DFT results

Task: estimate the HSE06 result for Sr₅O₄ (I4/m, tetragonal).
Answer: calculated band-gap energy 0.6 eV

Q: What does r²SCAN give for SrPd₄Ag₂ (I4/mmm, tetragonal)?
A: The calculated band-gap energy is 0.0 eV.

Task: estimate the HSE06 result for olivine-type Yb₂ZnS₄.
Answer: calculated band-gap energy 1.8 eV
Experiment gives it a band gap of 2.5 eV (olivine type).

Task: estimate the r²SCAN result for NaAcOCl₂ (P4/nmm, tetragonal).
Answer: calculated band-gap energy 5.0 eV

Task: estimate the HSE06 result for GeO₂ (C2, monoclinic).
Answer: calculated band-gap energy 5.6 eV
As measured, GeO2 (rutile, P42/mnm) has a band gap of 4.6 eV.

Q: What does HSE06 give for Sr16Cu8O23 (P-1)?
A: The calculated band-gap energy is 2.6 eV.

Task: estimate the r²SCAN result for Pt₇Ag₆ (R-3m, rhombohedral).
Answer: calculated band-gap energy 0.0 eV

Q: What does r²SCAN give for ScNbCo (C2/m)?
A: The calculated band-gap energy is 0.0 eV.

Task: estimate the HSE06 result for ScCo₄Ag (F-43m, cubic).
Answer: calculated band-gap energy 0.0 eV

Task: estimate the HSE06 result for NaMnPuBr₆ (P-31c, trigonal).
Answer: calculated band-gap energy 3.4 eV

Q: What does HSE06 give for SrTiF6 (Fm-3m)?
A: The calculated band-gap energy is 7.2 eV.

Q: What does r²SCAN give for HfZrCuSi₄ (Cmcm, orthorhombic)?
A: The calculated band-gap energy is 0.0 eV.

Task: estimate the r2SCAN+rVV10 result for C3H6P2O3 (Pmn21).
Answer: calculated band-gap energy 5.1 eV

Task: estimate the r²SCAN result for La₄O₃Br₄ (Pmm2, orthorhombic).
Answer: calculated band-gap energy 0.7 eV

Q: What does HSE06 give for AgGaSeS (I2₁2₁2₁, orthorhombic)?
A: The calculated band-gap energy is 1.9 eV.
When AgGaSeS (alloy, I-42d) is measured, the band gap is 2.33 eV (nanostructure, UV-vis absorption edge extrapolation).

Q: What does HSE06 give for C₁₂H₆N₄O₂S₂ (P2₁/c, monoclinic)?
A: The calculated band-gap energy is 2.8 eV.

Q: What does HSE06 give for C₁₁H₂₀Cl₃GaN₂ (P-1, triclinic)?
A: The calculated band-gap energy is 5.2 eV.

Q: What does HSE06 give for C₁₅H₁₂FN₃O (P2₁, monoclinic)?
A: The calculated band-gap energy is 3.7 eV.

Q: What does HSE06 give for K₂Mg₂BiSb (P4mm, tetragonal)?
A: The calculated band-gap energy is 1.5 eV.

Task: estimate the r²SCAN result for Ti₃Ru₂Pt (P4/mmm, tetragonal).
Answer: calculated band-gap energy 0.0 eV

Q: What does HSE06 give for Mn₂RhS₆ (C2/m, monoclinic)?
A: The calculated band-gap energy is 0.0 eV.

Q: What does r²SCAN give for ZrMo₅ (C2/m, monoclinic)?
A: The calculated band-gap energy is 0.0 eV.

Q: What does HSE06 give for ordered PuBr₀.₅Cl₂.₅ (Pm, monoclinic)?
A: The calculated band-gap energy is 3.3 eV.

Q: What does HSE06 give for Ra₃YbNb₂O₉ (P-3m1, trigonal)?
A: The calculated band-gap energy is 0.7 eV.